{"formula": "Ca₂ZrO₄", "sg": "Pbam", "xc": "HSE06 hybrid DFT", "remark": "without LO-TO splitting", "top zone-centre optical mode [cm-1]": 661}
{"formula": "Y₃ScO₆", "sg": "Ia3̄", "xc": "r2SCAN meta-GGA", "remark": "without LO-TO splitting", "top zone-centre optical mode [cm-1]": 605}
{"formula": "Bi4Si3O12", "sg": "I-43d", "xc": "r2SCAN meta-GGA", "remark": "without LO-TO splitting", "top zone-centre optical mode [cm-1]": 985}
{"formula": "BaZnO2", "sg": "P3121", "xc": "r2SCAN meta-GGA", "remark": "without LO-TO splitting", "top zone-centre optical mode [cm-1]": 628}
{"formula": "layered perovskite Ca₃Ti₂O₇", "xc": "r2SCAN meta-GGA", "remark": "without LO-TO splitting", "top zone-centre optical mode [cm-1]": 805}
{"formula": "SrZrTeO6", "sg": "P312", "xc": "r2SCAN meta-GGA", "remark": "without LO-TO splitting", "top zone-centre optical mode [cm-1]": 695}
{"formula": "monoclinic bismuth scandium oxide", "xc": "HSE06 hybrid DFT", "remark": "without LO-TO splitting", "top zone-centre optical mode [cm-1]": 667}
{"formula": "Be₁₅FeO₁₆", "sg": "Cm", "xc": "r2SCAN meta-GGA", "remark": "without LO-TO splitting", "top zone-centre optical mode [cm-1]": 957}
{"formula": "Ti₃W₂O₁₂", "sg": "Pbcn", "xc": "HSE06 hybrid DFT", "remark": "without LO-TO splitting", "top zone-centre optical mode [cm-1]": 1067}
{"formula": "spessartine (Mn₃Al₂Si₃O₁₂)", "xc": "r²SCAN+U", "remark": "without LO-TO splitting", "top zone-centre optical mode [cm-1]": 1030}
{"formula": "Bi₃FeO₆", "sg": "Cmc2₁", "xc": "r2SCAN meta-GGA", "remark": "without LO-TO splitting", "top zone-centre optical mode [cm-1]": 610}
{"formula": "Ti₃GeO₈", "sg": "C222", "xc": "r2SCAN meta-GGA", "remark": "without LO-TO splitting", "top zone-centre optical mode [cm-1]": 826}
{"formula": "Ba₃AsP₂", "sg": "P6̄2m", "xc": "r²SCAN+rVV10", "remark": "without LO-TO splitting", "top zone-centre optical mode [cm-1]": 362}
{"formula": "johachidolite (CaAlB₃O₇)", "xc": "r2SCAN meta-GGA", "remark": "without LO-TO splitting", "top zone-centre optical mode [cm-1]": 1242}
{"formula": "Sc₂Sn₃O₉", "sg": "P6₃/mcm", "xc": "r2SCAN meta-GGA", "remark": "without LO-TO splitting", "top zone-centre optical mode [cm-1]": 762}
{"formula": "cadmium telluromolybdate", "sg": "P4̄2₁m", "xc": "r²SCAN+D4", "remark": "without LO-TO splitting", "top zone-centre optical mode [cm-1]": 972}
{"formula": "Ba₂LaTaO₆", "sg": "C2/m", "xc": "HSE06 hybrid DFT", "remark": "without LO-TO splitting", "top zone-centre optical mode [cm-1]": 793}
{"formula": "Ca₃MoO₆", "sg": "P2₁/c", "xc": "r2SCAN meta-GGA", "remark": "without LO-TO splitting", "top zone-centre optical mode [cm-1]": 780}
{"formula": "BaCa(O₂)₂", "sg": "P1̄", "xc": "r2SCAN meta-GGA", "remark": "without LO-TO splitting", "top zone-centre optical mode [cm-1]": 916}
{"formula": "perovskite lanthanum lutetium oxide", "xc": "r2SCAN meta-GGA", "remark": "without LO-TO splitting", "top zone-centre optical mode [cm-1]": 623}
{"formula": "Ag₂Te₄O₁₁", "sg": "P1̄", "xc": "r2SCAN meta-GGA", "remark": "without LO-TO splitting", "top zone-centre optical mode [cm-1]": 776}
{"formula": "hafnium(IV) silicate", "sg": "I4₁/amd", "xc": "r2SCAN meta-GGA", "remark": "without LO-TO splitting", "top zone-centre optical mode [cm-1]": 1026, "observed": "highest zone-centre phonon 1018 cm⁻¹ (Raman spectroscopy)"}
{"formula": "Ti3SnO8", "sg": "Cmmm", "xc": "r2SCAN meta-GGA", "remark": "without LO-TO splitting", "top zone-centre optical mode [cm-1]": 796}
{"formula": "wolframite-type nickel tungsten oxide", "xc": "r²SCAN+U", "remark": "without LO-TO splitting", "top zone-centre optical mode [cm-1]": 893, "observed": "highest zone-centre phonon 892 cm⁻¹ (monoclinic wolframite, single crystal, 300 K, polarized Raman scattering)"}